Simulation summary

crystal; space group; case; theory; remark; result; experiment
Fe; No. 227; (001) face, 6.1-Å-thick slab; DFT-PBE; -; net magnetization 2.61 μB/atom; -
RhRu; No. 12; (001) face, 18.5-Å-thick slab; DFT-PBEsol; -; workfunction 4.71 eV; -
LiTaZr; No. 194; -; DFT-PBE; -; V/N 18.2 A^3/atom; -
S6Sn2Ti; No. 12; 2D form, layer number N = 1; PBE+D3(BJ); -; calculated lowest direct bandgap 0.939 eV; -
C2PbSi; No. 156; -; DFT-PBEsol; -; calculated HOMO-LUMO gap 0.035 eV; -
wurtzite SZn; -; (10-10) face, 9.8-Å-thick slab; DFT-PBE; -; conduction band minimum below the vacuum level 3.59 eV; SZn (phase not stated): electron affinity 3.9 eV (300 K)
SSeZr; No. 156; 2D form, layer number N = 1; rSCAN; doubtful; valence band maximum below the vacuum level 6.16 eV; -
α-Ga2O3; No. 167; neutral Ga monovacancy (VGa), supercell of 40 atoms; DFT-PBEsol; -; "average outward movement of the atoms coordinating the defect site 0.159 angstrom; largest displacement magnitude among host-lattice atoms 0.257 angstrom"; -
CdInSc6; No. 187; Sc-site Ta (TaSc) (site 2 of 2), 1 of 18 replaced; DFT-PBEsol; -; substitutional energy 0.91 eV; -
Ge2Si5; No. 8; -; DFT-PBEsol; -; "lattice parameter a 6.730 angstrom; cell length b 3.886 angstrom; lattice constant c 22.30 angstrom"; -
Bi2CoO6Sn; No. 146; -; DFT-PBE; -; calculated HOMO-LUMO gap 0.537 eV; -
MoSSe; No. 164; 2D form, 2-layer; vdW-DF-cx; -; calculated energy band gap 0.78 eV; MoSSe (P3m1): band gap 1.96 eV (film, 1 layer, 13 K, scanning tunnelling spectroscopy)